rhombohedral SmOCl (R-3m) | PBEsol | mean atomic volume 20.6 A^3/atom; vs experiment: SmOCl (P4/nmm): volume 17.76 Å³/atom (diffraction)
cubic AlIrZrBa (F-43m) | PBEsol | mean atomic volume 20.0 A^3/atom
YSbCu2Te4 (P2/m) | AM05 | mean atomic volume 27.6 A^3/atom
scheelite-type BaWO4 (I41/a), started as C2/c | PBEsol (remark: doubtful: a label or description may not fit the structure that was computed) | mean atomic volume 16.4 A^3/atom
LaMnSb2 (P4/nmm) | r2SCAN | mean atomic volume 26.7 A^3/atom
trigonal Al<sub>5</sub>Ru (P-3m1) | rev-vdW-DF2 | mean atomic volume 15.7 A^3/atom
orthorhombic Al<sub>8</sub>P<sub>5</sub>As<sub>3</sub> (Amm2) | HSE06 | mean atomic volume 21.4 A^3/atom
tetragonal SiC (P-4m2), (001) plane strained biaxially by -1% | PET-OMat-S (machine-learned potential) | mean atomic volume 10.6 A^3/atom; vs experiment: unstrained SiC (R3m): volume 10.36 Å³/atom (diffraction)
Ge4SSe2Te (P4mm) | PET-MAD-S 1.6 (machine-learned potential) | mean atomic volume 23.5 A^3/atom
orthorhombic Hg<sub>3</sub>SnSe<sub>2</sub>Te<sub>2</sub> (Cmm2) | BEEF-vdW | mean atomic volume 35.2 A^3/atom
monoclinic AuCo<sub>3</sub>Hf<sub>4</sub> (Pm) | PBEsol | mean atomic volume 16.4 A^3/atom
tetragonal Al<sub>5</sub>NiCo<sub>2</sub> (I4mm), ε_[100] = +2.4%, uniaxial | PBEsol | mean atomic volume 12.4 A^3/atom
monoclinic MoSr<sub>3</sub>S<sub>6</sub> (C2/m) | r2SCAN | mean atomic volume 25.6 A^3/atom
rhombohedral Ga<sub>4</sub>PdRu<sub>3</sub> (R-3m) | SevenNet-l3i5 (machine-learned potential) | mean atomic volume 14.2 A^3/atom
triclinic C<sub>7</sub>H<sub>3</sub>ClN<sub>2</sub>O<sub>2</sub> (P-1) | HSE06+D3 | mean atomic volume 12.7 A^3/atom; vs experiment: volume 12.91 Å³/atom (294 K, diffraction)
CrFePt6 (P4/mmm), -0.8% biaxial strain in the (110) plane | MACE-MPA-0 (machine-learned potential) | mean atomic volume 14.9 A^3/atom
hexagonal EuCsTe<sub>2</sub> (P6<sub>3</sub>/mmc) | PBEsol | mean atomic volume 39.9 A^3/atom
cubic BiAgSrBa (F-43m), (111) plane strained biaxially by +1% | r2SCAN | mean atomic volume 35.3 A^3/atom
CuHg2AlSe4 (I-42m) | r2SCAN | mean atomic volume 25.4 A^3/atom
orthorhombic Fe<sub>3</sub>Rh (Pmmn) | HSEsol (remark: doubtful: it relaxed to a cell whose proportions differ from the given one's by over 8%) | mean atomic volume 12.8 A^3/atom
orthorhombic VGaS<sub>4</sub> (Pnc2) | PET-OMAD-S (machine-learned potential) | mean atomic volume 17.1 A^3/atom
tetragonal Cu<sub>2</sub>CoMgB (P4/mmm) | BEEF-vdW | mean atomic volume 12.4 A^3/atom
tetragonal TiNa<sub>2</sub>FCl<sub>4</sub> (P4/mmm) | PBEsol | mean atomic volume 22.5 A^3/atom
rhombohedral ZnRu<sub>4</sub>V<sub>3</sub> (R-3m) | PBEsol | mean atomic volume 13.1 A^3/atom
trigonal Al<sub>4</sub>Ga<sub>3</sub>BN<sub>8</sub> (P3m1) | PBEsol | mean atomic volume 10.3 A^3/atom
rhombohedral AuPt<sub>2</sub>NiSc<sub>4</sub> (R-3m) | r2SCAN | mean atomic volume 17.7 A^3/atom
monoclinic AuPtO<sub>2</sub> (P2/m) | r2SCAN | mean atomic volume 14.2 A^3/atom
orthorhombic Cu<sub>2</sub>Ca<sub>3</sub>O<sub>5</sub> (Immm) | r2SCAN | mean atomic volume 12.2 A^3/atom
trigonal Mo<sub>2</sub>ZrO<sub>8</sub> (P-3m1), ε_[1-100] = +2%, uniaxial | HSE06+D3 | mean atomic volume 16.4 A^3/atom; vs experiment: unstrained Mo2ZrO8 (C2/c): volume 13.00 Å³/atom (diffraction)
cubic perovskite TiSnO<sub>3</sub>, starting from the Pm-3m structure | AM05 | mean atomic volume 12.0 A^3/atom
C6H2B2F2Se4 (P-1) | PET-MAD-S 1.6+D3(BJ) (machine-learned potential) | mean atomic volume 16.2 A^3/atom
tetragonal Cd<sub>2</sub>SnPb<sub>2</sub>Se<sub>5</sub> (I4mm) | PBEsol | mean atomic volume 25.7 A^3/atom